{"formula": "orthorhombic Mg2LaNi(001) slab", "sg": "Cmcm, no. 63", "case": "film 8.2 angstroms in thickness", "xc": "PBEsol", "γ_surf [J/m2]": 1.0}
{"formula": "trigonal HfTa2C3", "sg": "P-3m1, no. 164", "xc": "PET-OMat-S (machine-learned potential)", "bulk modulus B_0 [GPa]": 283}
{"formula": "tetragonal Ni2TlSe2", "sg": "I4/mmm, no. 139", "xc": "MACE-MPA-0 (machine-learned potential)", "cell volume per atom [Å³/atom]": 20, "lab value": "volume 20.28 Å³/atom (diffraction)"}
{"formula": "rhombohedral SnGeSTe(11-20) slab", "sg": "R3m, no. 160", "case": "film 6.2 angstroms in thickness", "xc": "PBE", "VBM depth below vacuum [eV]": 4.4}
{"formula": "orthorhombic ordered Hf0.5Ti0.5O2", "sg": "Pmc2_1, no. 26", "case": "substitutional Nb on the Ti site, sublattice concentration 1/4", "xc": "PBEsol", "substitution energy [eV]": 1.6}
{"formula": "In2Ga2P3As", "sg": "Cm", "xc": "GFN1-xTB (tight binding)", "cell volume per atom [Å³/atom]": 24}
{"formula": "tetragonal Ba2CuWO6", "sg": "I4/m, no. 87", "xc": "PBE", "remark": "doubtful", "maximum local spin moment [μ_B]": 0.580}
{"formula": "hexagonal indium(II) telluride (InTe)", "sg": "P6_3/mmc, no. 194", "case": "atomically thin sheet, 2L", "xc": "PW91", "VBM depth below vacuum [eV]": 5.1}
{"formula": "alpha-quartz-type gallium(III) arsenate", "xc": "SevenNet-0+D3(BJ) (machine-learned potential)", "enthalpy of formation [eV/atom]": -1.5, "lab value": "formation enthalpy -240.6 kcal/mol (298 K)"}
{"formula": "tungsten(IV) sulfide (WS2)", "case": "neutral S-site vacancy in a sheet, supercell of 36 atoms at an in-plane biaxial strain of +1.2%", "xc": "LDA", "EA [eV]": 4.7}
{"formula": "In6SbP3As2", "sg": "P3m1", "xc": "PET-OMAD-S+D3(BJ) (machine-learned potential)", "remark": "doubtful: the cell and its end members may not have kept one structure", "energy relative to the composition-weighted average of In3P2As and In3Sb2As in their P3m1 forms [meV per atom]": 15.44}
{"formula": "GeSb2Se4", "sg": "R3m", "case": "Cd substituting for Sb (site 1 of 2), 1 in 8", "xc": "rev-vdW-DF2", "cell parameter a [Å]": 3.993, "c lattice constant [Å]": 39.00, "mean dopant–neighbour distance over the 6 closest atoms [Å]": 2.875, "volume change per atom [%]": -1.314}
{"formula": "Ni2AsBi", "sg": "P-6m2", "xc": "PBEsol", "Debye temperature from elastic constants [K]": 244.2}
{"formula": "gamma-Si3N4", "sg": "Fd-3m", "xc": "revPBE", "cell volume per atom [Å³/atom]": 9, "lab value": "Si3N4 (P63/m): volume 10.39 Å³/atom (150 K, diffraction)"}
{"formula": "normal spinel dizinc stannate", "xc": "RPBE+D3", "calculated largest energy gap near the Fermi level [eV]": 0.947, "calculated gap between the highest occupied and lowest unoccupied levels [eV]": 0.475}
{"formula": "In2Al3As5", "sg": "R3m", "xc": "r2SCAN", "remark": "doubtful: it includes the strain energy of another functional's geometry", "enthalpy of formation [eV/atom]": -0.5}
{"formula": "tetragonal ordered PbSe0.5S0.5", "sg": "P4/mmm, no. 123", "xc": "WC", "Hill shear modulus [GPa]": 30.16, "aggregate Young's modulus Y (VRH) [GPa]": 76.66, "energy relative to the composition-weighted average of PbS and PbSe in their Fm-3m forms [meV per atom]": 14.40, "isotropic Poisson ratio (VRH)": 0.271, "longitudinal wave velocity of the polycrystalline aggregate [km s⁻¹]": 3.490, "polycrystalline shear wave velocity [km s⁻¹]": 1.957}
{"formula": "hexagonal Mo3CrN4", "sg": "P-6m2, no. 187", "case": "neutral Cr-on-Mo antisite defect (site 1 of 2), 32 atoms per supercell", "xc": "PBE", "remark": "doubtful", "mean outward displacement of first-shell atoms from the defect site [Å]": -0.034, "maximum displacement of a host atom from its unrelaxed position [Å]": 0.042}
{"formula": "rhombohedral yttrium monoaluminate (YAlO3)", "sg": "R-3c, no. 167", "case": "(11-20) slab, film 10.6 angstroms in thickness", "xc": "r2SCAN", "γ_surf [J/m2]": 1.5}
{"formula": "Li2ZrTeO6", "sg": "R3", "case": "neutral Zr vacancy, 40-atom cell", "xc": "PBE", "mean outward displacement of first-shell atoms from the defect site [Å]": 0.086, "maximum displacement of a host atom from its unrelaxed position [Å]": 2.441}
{"formula": "rhombohedral GeBiSbTe4", "sg": "R3m, no. 160", "case": "atomically thin sheet, number of layers: 1", "xc": "rev-vdW-DF2", "remark": "doubtful", "EA [eV]": 4.3}
{"formula": "akimotoite (magnesium metasilicate)", "sg": "R-3, no. 148", "xc": "LDA", "average electronic part of the relative permittivity": 3.125, "long-wavelength refractive index n_∞ averaged over polarisation directions": 1.768, "Δn (n_e − n_o)": -0.035, "lab value": "MgSiO3 (Pbca): electronic permittivity 2.69 (along b, 60 K, polarised infrared reflectance); MgSiO3 (enstatite): refractive index 1.65 (approximate average index); MgSiO3 (enstatite, Pbca): size of the birefringence 0.01 (at 589 nm)"}
{"formula": "trigonal iridium ditelluride (IrTe2)", "sg": "P-3m1, no. 164", "case": "substitutional Sb on the Te site, sublattice concentration 1/18", "xc": "PBE+D3(BJ)", "mean density of states in a window of roughly ±0.4 eV centred on E_F [states/eV per atom]": 0.553}
{"formula": "SnO", "sg": "Pmn21", "case": "sheet, 3 layers", "xc": "rev-vdW-DF2", "calculated bandgap energy [eV]": 1.9, "lab value": "SnO (P4/nmm): optical gap 4.2 eV (nanostructure, 1 layer, electron energy-loss onset)"}
{"formula": "triclinic Re3S4Cl", "sg": "P-1, no. 2", "xc": "PBE+D3(BJ)", "directionally averaged hole effective mass (harmonic mean) [m₀]": 0.723}
{"formula": "rhombohedral Sc3BiO6", "sg": "R3, no. 146", "xc": "SCAN", "enthalpy of formation [eV/atom]": -3.2}
{"formula": "triclinic Ba4Si3GeO12", "sg": "P1, no. 1", "xc": "rigid-ion Morse (force field)", "cell volume per atom [Å³/atom]": 17}
{"formula": "AlNbN2Br2", "sg": "Pm", "xc": "vdW-DF-cx", "calculated bandgap energy [eV]": 1.0}
{"formula": "InGaPAs", "sg": "Cm", "xc": "PBEsol", "cell parameter a [Å]": 13.44, "b-axis lattice constant [Å]": 4.066, "c lattice constant [Å]": 7.090, "angle between the a and c axes of the conventional cell [°]": 99.80}
{"formula": "InGa3S4", "sg": "P3m1", "case": "Cl substituting for S (site 1 of 4), 2.78% Cl", "xc": "HSEsol", "remark": "doubtful: the step to a band edge, which was taken from another method's bands, may not hold here", "calculated gap between the highest occupied and lowest unoccupied levels [eV]": 0.000}
{"formula": "trigonal CdZn5S6", "sg": "P3m1, no. 156", "case": "neutral S-site vacancy (site 3 of 6), 36 atoms per supercell, pure elements as reference", "xc": "PBE", "defect formation enthalpy ΔH_f [eV]": 3.1}
{"formula": "spinel cadmium indium oxide", "xc": "r2SCAN", "enthalpy of formation [eV/atom]": -1.7}